DFT results

According to PBEsol, the CoCu2(11-20) surface (space group P-3m1) (6.2 Å slab) has a surface energy per unit area of 2.19 J m-2.
At the PBE level, Tc (space group Fm-3m) shows a unit cell dimension a of 3.869 angstrom, a density ρ of 11.22 g/cm3, a mean NN distance of 2.736 angstrom and a shortest interatomic distance d_min of 2.736 angstrom. When Tc (hex, P63/mmc) is measured, the density is 11.5 g/cm³.
At the LDA level, the (11-20) surface of In2SiS (space group R3m) (4.3 Å film) shows an electron affinity of 4.03 eV.
According to WC, L10 NiFe (space group P4/mmm) (under +0.75% of biaxial strain in the (001) plane) has a D(E) averaged from about 0.4 eV below to about 0.4 eV above EF of 0.804 states/eV per atom, a spin polarization P close to the Fermi level of -31.25 % and a highest spin magnetic moment among all atomic sites of 2.608 μB. In the lab, unstrained Fe0.5Ni0.5 (alloy, Fm-3m) shows an ordered moment of 2.54 μB (single crystal, for Fe, 300 K, disordered, neutron scattering).
At the PBEsol level, the TaAs2(100) surface (space group C2/m) (8.1 Å slab) shows a workfunction of 4.69 eV.
At the HSE06@PBE level, a sheet of Ge2Sb2Se5 (space group P-3m1) (1 layer) shows an electron affinity of 4.54 eV.
According to WC, substitutional O on the N site (next to 1 Ga and 3 In) in ordered Ga0.5In0.5N (space group P3m1) (25% O doping) has a theoretical highest occupied to lowest unoccupied eigenvalue gap of 0.000 eV.
At the PBE0@PBE level, substitutional In on the Pb site in matlockite (PbFCl) (space group P4/nmm) (12.5% In doping, -1.5% biaxial strain in the (001) plane) shows a theoretical highest occupied to lowest unoccupied eigenvalue gap of 1.974 eV, a net magnetic moment of the simulation cell (spin only) of 1 μB and a highest spin magnetic moment among all atomic sites of 0.303 μB.
According to PBEsol, substitutional Ga on the Si site in HfSiC2 (space group R3m) (sublattice concentration 1/7) (remark: doubtful) has a ⟨dNN⟩ (dopant site, 4-fold coordination) of 2.129 angstrom.
At the PBE level, Ag substituting for Mg (site 7 of 7) in Mg14ZnGa (space group Amm2) (1 in 28) shows a unit cell dimension a of 10.02 angstrom, a b-axis lattice constant of 6.330 angstrom, a c of 10.84 angstrom, a ⟨dNN⟩ (dopant site, 12-fold coordination) of 3.074 angstrom and an atomic volume change ΔΩ/Ω0 of -1.501 %.
According to PBEsol, substitutional Ge on the Ga site (next to 4 Bi) in InGa2SbBi2 (space group P3m1) (sublattice concentration 1/8) has a D(E) averaged from about 0.4 eV below to about 0.4 eV above EF of 0.153 states/eV per atom.
At the WC level, the ordered TiSi0.5Ge0.5(100) surface (space group C2/m) (8.7 Å slab) (remark: doubtful: it includes the strain energy of another functional's geometry) shows a surface energy per unit area of 1.27 J m-2.
At the PET-OMat-S+D3(BJ) (machine-learned potential) level, ScAlP2 (space group P3m1) shows a Hill shear modulus of 12.42 GPa, a Hill Young's modulus EH of 35.27 GPa, an elastic tensor component C11 of 96.29 GPa, an elastic tensor component C12 of 54.91 GPa, an elastic tensor component C13 of 62.33 GPa and an elastic tensor component C33 of 108.9 GPa.
According to PBE, ordered Hf0.5Ti0.5Si (space group P21/m) (at a (100) biaxial strain of +3%, indices referred to the ordered structure's axes) has a unit cell dimension a of 5.056 angstrom, a b-axis lattice constant of 3.830 angstrom and a c of 6.963 angstrom.
At the PBEsol level, In3Al2NAs4 (space group R3m) shows a ΔHf of -0.13 eV/atom.
According to PBEsol, the t-HfO2(100) surface (8.9 Å slab) has an ionization energy of 5.09 eV.
At the PBE level, the ordered Hf0.5Zr0.5N(110) surface (space group P4/mmm) (9.1 Å slab) shows a surface energy per unit area of 1.46 J m-2.
According to PBE, a thin (001)-oriented layer of PdAg2 (t_film ≈ 9 Å, surface ∥ parent {110}_cubic, outermost Ag → Li) has a mean NN distance of 2.651 angstrom, a thickness d from the bottommost to the topmost atom of 6.688 angstrom and a shortest interatomic distance between a substituted site and the remainder of the film of 2.604 angstrom.
According to PBEsol, a thin (110)-oriented layer of Fe3Ga (≈8 Å thick, Fe → Ru substitution at the outermost Fe sites) has a D(E) averaged from about 0.2 eV below to about 0.2 eV above EF of 1.010 states/eV per atom, a spin polarization P close to the Fermi level of 0.64 % and a highest spin magnetic moment among all atomic sites of 2.247 μB.
At the r2SCAN level, Fe3Sn (space group Fm-3m) shows a D(E) averaged from about 0.4 eV below to about 0.4 eV above EF of 0.776 states/eV per atom, a spin polarization P close to the Fermi level of -56.29 % and a highest spin magnetic moment among all atomic sites of 2.779 μB. As measured, Fe3Sn (D0_19, P63/mmc) has an ordered moment of 2.27 μB (for Fe, 77 K).
At the PET-OMat-S (machine-learned potential) level, HfNi2Sb (space group P63/mmc) shows a ΔHf of -0.54 eV/atom.
At the PW91 level, the (11-20) surface of CdHgSeTe (space group R3m) (9.1 Å film) shows a theoretical direct gap Eg,dir of 1.126 eV.
According to LDA, the ordered Zr0.5Ti0.5Si(100) surface (space group Pmn21) (5.6 Å slab) (remark: doubtful: it includes the strain energy of another functional's geometry) has a surface energy per unit area of 2.17 J m-2.
At the rigid-ion Morse (force field) level, ordered BaZr0.25Ti0.75O3 (space group Im-3m) shows a volume of 13.3 Å³ per atom.
At the PBE level, a neutral interstitial Li atom in CaIn2As2 (space group P63/mmc) (supercell size: 30 atoms) shows a greatest distance moved by any host atom of 0.101 angstrom.
According to PBEsol, the (11-20) surface of Cd4SSeTe2 (space group R3m) (8.8 Å film) has an electron affinity of 4.14 eV.
According to r2SCAN, substitutional Al on the Ge site (site 2 of 5) in WGeSi (space group Cm) (sublattice concentration 1/15) has a unit cell dimension a of 7.995 angstrom, a b-axis lattice constant of 4.619 angstrom, a c of 12.22 angstrom, a ⟨dNN⟩ (dopant site, 10-fold coordination) of 2.671 angstrom and an atomic volume change ΔΩ/Ω0 of -0.103 %.
According to PBEsol, tetragonal LaNbO4 has a theoretical direct gap Eg,dir of 4.238 eV. In the lab, LaNbO4 (monoclinic fergusonite, C2/c) shows a band gap of 4.35 eV (powder, UV-vis diffuse reflectance).
According to PBE+D3(BJ), the (11-20) surface of Ga2AlAs3 (space group P3m1) (10.1 Å film) has an electron affinity of 4.30 eV.
According to r2SCAN, TaNb5As6 (space group P-6m2) has a D(E) averaged from about 0.4 eV below to about 0.4 eV above EF of 0.242 states/eV per atom.
According to MACE-MPA-0+D3(BJ) (machine-learned potential), a neutral Te monovacancy (next to 3 Ga) in ordered In0.25Ga0.75Te0.5Se0.5 (space group P3m1) (32-atom cell, μi = μi(pure element)) has a formation energy of 2.29 eV.
According to PBE, the HfN(10-10) surface (space group P63/mmc) (5.5 Å slab) has a workfunction of 3.89 eV. Experimentally, HfN (Fm-3m) has a work function of 3.7 eV.